DFT results

Calculations on the lead tin sulfide PbSnS2 (Amm2, no. 38) with r²SCAN+rVV10 yield a volume of 24.7 Å³/atom.
With r2SCAN meta-GGA, we obtain for Cu2Ba2AsSbF2 (P4mm, no. 99) ((001) in-plane biaxial strain of +1.2%) a volume of 21.8 Å³/atom.
With MACE-MPA-0 (machine-learned potential), we obtain for Sc5Al3 intermetallic (P4/mmm, no. 123) a volume of 21.0 Å³/atom.
With GGA-PBEsol, we obtain for IrNi3Ge2Si2 (Amm2) a volume of 12.7 Å³/atom.
Calculations on CsLuS2 (R-3m) with GGA-PBEsol yield a volume of 26.7 Å³/atom.
Calculations on Ti2RhAl5 intermetallic (C2/m, no. 12) with HSE06 hybrid DFT yield a volume of 15.4 Å³/atom.
With GGA-PBEsol, we obtain for TaWRh4Ni2 intermetallic (P1, no. 1) a volume of 13.4 Å³/atom.
Calculations on Pb2Cd3Se4Te (R3m, no. 160) with GGA-PBEsol yield a volume of 33.1 Å³/atom.
With PET-OMAD-S (machine-learned potential), we obtain for fluorite-type PdH2 a volume of 7.1 Å³/atom.
With vdW-DF-cx, we obtain for TiMn4Al intermetallic (F-43m, no. 216) ((111) in-plane biaxial strain of -1.5%) a volume of 11.8 Å³/atom.
With HSE06 hybrid DFT, we obtain for double perovskite NbLa2LiO6 ((001) in-plane biaxial strain of -1.2%) a volume of 12.7 Å³/atom.
Calculations on Li5RuO4 (C2/m) with GGA-PBEsol yield a volume of 10.0 Å³/atom.
Calculations on the hafnium titanium vanadium nitride HfTi2VN4 (Cm, no. 8) with GGA-PBEsol yield a volume of 9.6 Å³/atom.
In experiments on NbTe2 (C2/m), the volume is 26.20 Å³/atom (diffraction). With rVV10, we obtain for the niobium telluride NbTe2 (P-6m2, no. 187) a volume of 27.8 Å³/atom.
With Stillinger-Weber (force field), we obtain for ordered Cd0.375Zn0.625Te (R3m, no. 160) a volume of 30.3 Å³/atom.
Calculations on the hafnium zirconium rhodium antimonide Hf3Zr3RhSb2 (P-62m, no. 189) with GGA-PBEsol yield a volume of 20.8 Å³/atom.
With HSE06 hybrid DFT, we obtain for SnCaSrGeSe4 (P1, no. 1) a volume of 28.2 Å³/atom.
With GGA-PBEsol, we obtain for HgSnBi intermetallic (I4mm, no. 107) a volume of 26.7 Å³/atom.
With PET-OMAD-S (machine-learned potential), we obtain for PdCo3GeSi3 (R3) a volume of 11.7 Å³/atom.
With r²SCAN+D3(BJ), we obtain for In4Ga4Se7Te (P3m1) a volume of 27.7 Å³/atom.
Calculations on MgPtNiIn intermetallic (F-43m, no. 216) with rSCAN yield a volume of 15.6 Å³/atom.
Calculations on Ca3Sb2P (P-62m, no. 189) with r2SCAN meta-GGA yield a volume of 29.7 Å³/atom.
Calculations on CsCl-type AlIr (ε_[001] = +1.5%, uniaxial) with WC yield a volume of 13.5 Å³/atom.
Calculations on the calcium aluminum bromide CaAlBr6 (Fm-3m, no. 225) with r²SCAN-L yield a volume of 37.5 Å³/atom.